Simulation summary

* SrTa2O6 (#162), biaxially strained by -1.2% in the (10-10) plane: HSE06 unit-cell parameter c 5.280 Å, density ρ 7.045 g/cm^3, nearest-neighbor distance averaged over all atoms 2.040 Å, minimum first-shell distance around O 1.977 Å, largest O–ligand distance in the first coordination shell 1.985 Å, perpendicular strain ε⊥ along the (10-10) normal 0.872 %
* Ba2In2O5 (#12): PBEsol formation energy -2.1 eV per atom
* PbGe3C2 (P3m1), -2.25% biaxial strain in the (11-20) plane: MS0 volume per atom 17 Å^3/atom
* La2Ir3GaSi4 (P-4m2), at 1.5 GPa: r2SCAN a 4.223 Å, unit-cell parameter c 9.998 Å, density ρ 9.655 g/cm^3, nearest-neighbor distance averaged over all atoms 2.590 Å
* CuAl3As2Te2 (#115): r2SCAN compression modulus 66 GPa
* Ga3Se2S (P3m1), +0.75% biaxial strain in the (0001) plane: PBEsol+D3(BJ) average electron effective mass 0.13 m₀
* Cs2SI2Br4 (#139): SCAN volume per atom 37 Å^3/atom
* YGaBr6 (#225): r2SCAN formation energy -1.4 eV per atom
* Cd3Zn2Se5 (#44): PBEsol theoretical bandgap energy 0.6 eV; vs experiment: Cd0.6Zn0.4Se (alloy, hexagonal wurtzite, P63mc): band gap = 2.2 eV (film, 300 K, optical transmission)
* Ruddlesden–Popper Ba3Hf2S7 (#139), applied [110]–[001] shear of +1.2%: r2SCAN theoretical bandgap energy 1.1 eV
* LiMoPO (Pmma), +1.2% biaxial strain in the (100) plane: HSE06 theoretical bandgap energy 0.0 eV
* Sn2N2Se (#194): PBEsol density of states within about 0.2 eV of the Fermi energy 0.209 states/eV per atom
* LiO2Cl (Cmcm): LDA (remark: doubtful: it relaxed to a cell whose proportions differ from the given one's by over 8%) lowest optical phonon frequency at Γ (imaginary shown as negative) 76.49 1/cm
* Co2Cu2Al3 (#107): optB88-vdW net spin moment 0.1 Bohr magnetons per atom
* Pb6CdS7 (#139): GW (G0W0 from r²SCAN) theoretical lowest direct bandgap 1.159 eV
* Sc6CoNi (#47): r2SCAN net spin moment 0.6 Bohr magnetons per atom
* Y4Ta3NbO16 (C2): MACE-MPA-0 (machine-learned potential) volume per atom 13 Å^3/atom
* MgHgPbSnTe4 (P2/m): BEEF-vdW density of states within about 0.2 eV of the Fermi energy 0.228 states/eV per atom
* C5H6N2O5 (#2), pressurized to 4 GPa: PET-OMAD-S+D3(BJ) (machine-learned potential) volume per atom 7 Å^3/atom; vs experiment: C5H6N2O5 (P-1) at ambient pressure: volume = 9.51 Å³/atom (298 K, diffraction)
* BaNiO3 (#221): HSE12s (remark: doubtful) volume per atom 12 Å^3/atom; vs experiment: BaNiO3 (P63mc): volume = 13.20 Å³/atom (diffraction)
* C10H10O4Se2 (P-1): r²SCAN+D3(BJ) volume per atom 10 Å^3/atom
* MnPt2Cd (#123): HISS theoretical bandgap energy 0.0 eV
* LaFCl2 (#160), uniaxial strain ε = +0.5% along [1-100]: HSE06+BSE (remark: doubtful) lowest direct exciton binding energy 1.412 eV, spectral position of the lowest-energy bright exciton 4.722 eV, refractive index at 589 nm including excitonic effects 1.879
* C14H16Cl2N2O6 (P-1): rVV10 volume per atom 9 Å^3/atom; vs experiment: volume = 9.91 Å³/atom (180 K, diffraction)
* GaBN2 (#187), pressurized to 2 GPa: HSE06+D3 average electron effective mass 0.60 m₀
* Sc2IrNi2Pt (C2/c): HSE12s theoretical bandgap energy 0.0 eV
* Cu2InGaTe4 (I-42m): PET-OMat-S (machine-learned potential) compression modulus 45 GPa
* Cd7STe6 (#160): Stillinger-Weber (force field) (remark: without LO-TO splitting) top zone-centre optical mode 327 1/cm
* EuCu4P3 (#123): PBEsol volume per atom 14 Å^3/atom; vs experiment: volume = 15.31 Å³/atom (293 K, diffraction)
* C3H3IN2O3 (#11), pressurized to 4.5 GPa: r²SCANh theoretical bandgap energy 3.1 eV
* NaOH (R3m): r2SCAN volume per atom 10 Å^3/atom; vs experiment: NaOH (P21/m): volume = 10.98 Å³/atom (diffraction)
* BaAgNiAl5 (#44): BEEF-vdW volume per atom 20 Å^3/atom